DFT results

Li3TlO2 (R-3m) by r2SCANh → theoretical minimum direct band gap 2.69 eV, density 6.09 g cm⁻³, E_compound − E_competing phases 17 meV atom⁻¹
tetragonal Tl3NiF5 (P4/mmm, No. 123) by r2SCAN+U → E_f -2.04 eV atom⁻¹
orthorhombic YGa (Pnma, No. 62) by DFT-r2SCAN → density 5.53 g cm⁻³, E_compound − E_competing phases 5 meV atom⁻¹, energy of cohesion 4.24 eV atom⁻¹, density of states at the Fermi energy 0.54 per eV per atom
orthorhombic ScTeBr (Pmmn, No. 59) by r2SCAN+D4 → density 4.56 g cm⁻³, E_compound − E_competing phases 23 meV atom⁻¹
hexagonal lithium hydride (P63/mmc, No. 194) by DFT-PBE → theoretical Eg 1.85 eV
CuPt-ordered Ga0.5Al0.5As by DFT-r2SCAN → density 4.48 g cm⁻³, E_compound − E_competing phases 3 meV atom⁻¹, energy of cohesion 3.58 eV atom⁻¹
Sr3V2P2O6 (C2/m) by r2SCAN+U → magnetic moment 0.00 μB/atom
orthorhombic Rb3CrI5Cl (Amm2, No. 38) by r2SCAN+rVV10 → magnetic moment 0.00 μB/atom
chalcopyrite AgGaS2 (I-42d) by HSEsol → magnetic moment 0.00 μB/atom
tetragonal silicon (P41212, No. 92), no spin by DFT-r2SCAN → density 2.26 g cm⁻³, energy of cohesion 4.62 eV atom⁻¹ [measured: Si (diamond cubic, Fd-3m): density = 2329 kg/m³, or 2.329 g/cm³ (298 K); Si (diamond, Fd-3m): cohesive energy = 456 kJ/mol, or 4.73 eV per atom]
orthorhombic Hf3GeO8 (Pca21, No. 29), compare: mixture by DFT (LDA) → LDA equilibrium volume 10.34 Å³ per atom, LDA formation energy -3.378 eV atom⁻¹
trigonal Y3C6S2 (P-3m1, No. 164) by DFT-r2SCAN → magnetic moment 0.00 μB/atom
trigonal CaZn2P2 (P-3m1, No. 164) by HSEsol → volume 18.7 Å³ per atom [measured: volume = 19.31 Å³/atom (diffraction)]
rhombohedral Ba2CdO2S (R3m, No. 160) by DFT-r2SCAN → magnetic moment 0.00 μB/atom
orthorhombic Li2BaSi (Pmmn, No. 59) by DFT-PBE → E_f -0.29 eV atom⁻¹
orthorhombic chromium(II) chloride (Immm, No. 71) by r2SCAN+rVV10 → E_f -1.39 eV atom⁻¹ [measured: CrCl2 (orthorhombic, Pnnm): formation enthalpy = -94.5 kcal/mol (298 K)]